Calculated properties

U<sub>2</sub>O<sub>2</sub>Te (I4/mmm) | PBEsol+U | largest atomic spin magnetic moment 2.156 Bohr magnetons
Li4MgCdCo2N4 (Pm) | HSE06 (remark: not the ground state) | largest atomic spin magnetic moment 2.530 Bohr magnetons
CrPS3Te (C2/m) | LDA | largest atomic spin magnetic moment 2.611 Bohr magnetons
BaRhSbO6 (P312), Pt substituting for Rh, 1 in 6 | Hartree-Fock (remark: doubtful: the cells may be in different spin or electronic states, so their differences needn't come from the stated change) | largest atomic spin magnetic moment 1.565 Bohr magnetons
VMoPt<sub>14</sub> (P4/mmm), neutral Pt vacancy (Vac<sub>Pt</sub>) (site 4 of 5), supercell of 32 atoms | HSE06 | largest atomic spin magnetic moment 1.850 Bohr magnetons
NdAsO4 (I41/a), (001) surface, 8.6 Å film | r²SCAN | largest atomic spin magnetic moment 2.916 Bohr magnetons
hexagonal yttrium(III) oxide (P-3m1), N incorporated on the O sublattice (NO) (6-fold site), substitution level 1/18 | HISS (remark: doubtful: differences from other cells or methods may come from unequal k-meshes, smearings or other settings) | largest atomic spin magnetic moment 0.844 Bohr magnetons
Fr2NaFeCl6 (Fm-3m), (110) surface, 11.0 Å film | optPBE-vdW | largest atomic spin magnetic moment 3.852 Bohr magnetons
ZnVF<sub>5</sub> (C2/c) | vdW-DF2 | largest atomic spin magnetic moment 1.822 Bohr magnetons
FeAsO4 (Pmn21), (100) surface, 8.7 Å film | PBEsol+U (remark: not the ground state) | largest atomic spin magnetic moment 4.169 Bohr magnetons
Mg<sub>3</sub>NiO<sub>4</sub> (Pm-3m), Fe incorporated on the Ni sublattice (FeNi), substitution level 1/8 | r²SCAN | largest atomic spin magnetic moment 3.479 Bohr magnetons
BaAu<sub>2</sub>VSe<sub>4</sub> (I222), (010) facet, 7.8 Å slab | HSE06 | largest atomic spin magnetic moment 1.242 Bohr magnetons
Ce<sub>4</sub>Pd<sub>8</sub>CuPtGa<sub>6</sub> (I-42m) | PBEsol | largest atomic spin magnetic moment 0.505 Bohr magnetons | mixing enthalpy with respect to P-4m2 Ce<sub>2</sub>Pd<sub>4</sub>CuGa<sub>3</sub> and P-4m2 Ce<sub>2</sub>Pd<sub>4</sub>PtGa<sub>3</sub> -1.202 meV/atom
Sr<sub>2</sub>MnO<sub>3</sub>Cl (P4/nmm), (100) facet, 9.6 Å slab | HISS | largest atomic spin magnetic moment 3.524 Bohr magnetons
Pu2Ni2Sn (P4/mbm), (100) surface, 3.5 Å film | PBEsol (remark: not the ground state; doubtful: the result may have an error that comes from the set-up or the analysis) | largest atomic spin magnetic moment 4.834 Bohr magnetons
BaFeO6I (P312), (11-20) surface, 5.2 Å film | TASK (remark: not the ground state) | largest atomic spin magnetic moment 2.497 Bohr magnetons
α-HoSF, (100) facet, 3.7 Å slab | HSE12s | largest atomic spin magnetic moment 3.960 Bohr magnetons
Ta<sub>2</sub>VO<sub>6</sub> (P-31m), (11-20) facet, 10.3 Å slab | PBEsol | largest atomic spin magnetic moment 1.713 Bohr magnetons
TiTaMnIr (F-43m) | PBEsol (remark: doubtful) | largest atomic spin magnetic moment 0.000 Bohr magnetons
AsOF (Cc), Ge incorporated on the As sublattice (GeAs), substitution level 1/12 | PBEsol (remark: doubtful: differences from other cells or methods may come from unequal k-meshes, smearings or other settings) | largest atomic spin magnetic moment 0.722 Bohr magnetons
cerium gallate (Pnma) | r²SCAN | largest atomic spin magnetic moment 0.944 Bohr magnetons
MnPdS<sub>2</sub> (R-3m), (10-10) facet, 3.6 Å slab | HISS | largest atomic spin magnetic moment 3.871 Bohr magnetons
Cs<sub>2</sub>NaGaF<sub>6</sub> (R-3m), Sr incorporated on the Cs sublattice (SrCs) (19-fold site), substitution level 1/8 | B3LYP (remark: doubtful: differences from other cells or methods may come from unequal k-meshes, smearings or other settings) | largest atomic spin magnetic moment 0.464 Bohr magnetons
NbWMoCo<sub>5</sub> (Amm2), neutral Nb vacancy (VNb), supercell of 32 atoms | PBEsol (remark: doubtful) | largest atomic spin magnetic moment 0.312 Bohr magnetons
TaMoS<sub>3</sub>Se (P1), Cr incorporated on the Mo sublattice (CrMo) (next to 3 S and 3 Se), substitution level 1/4 | HSE06 | largest atomic spin magnetic moment 2.711 Bohr magnetons
ScMnF5 (C2/c) | AM05+U | largest atomic spin magnetic moment 4.712 Bohr magnetons
UO<sub>2</sub>Br, ultrathin sheet | HSE06 | largest atomic spin magnetic moment 0.839 Bohr magnetons
YIr<sub>2</sub>O<sub>6</sub> (P-31m) | r²SCAN+SOC (remark: not the ground state) | largest atomic spin magnetic moment 0.772 Bohr magnetons | max. abs. orbital moment on a single atom 0.217 Bohr magnetons
potassium chromium disulfide (R3m) | PBEsol | largest atomic spin magnetic moment 2.833 Bohr magnetons; vs measured: KCrS2 (R-3m): ordered moment = 3.04 μB (powder, for Cr, neutron diffraction)
Ba<sub>2</sub>NiF<sub>6</sub> (P-3m1), (10-10) facet, 9.9 Å slab | PBEsol | largest atomic spin magnetic moment 1.652 Bohr magnetons
ZrVSnSe<sub>6</sub> (Cm), ultrathin sheet, 2 monolayers | HSE06+D3(BJ) | largest atomic spin magnetic moment 1.733 Bohr magnetons
MoInF<sub>6</sub> (R-3), Nb incorporated on the Mo sublattice (NbMo), substitution level 1/4 | r²SCAN | largest atomic spin magnetic moment 2.003 Bohr magnetons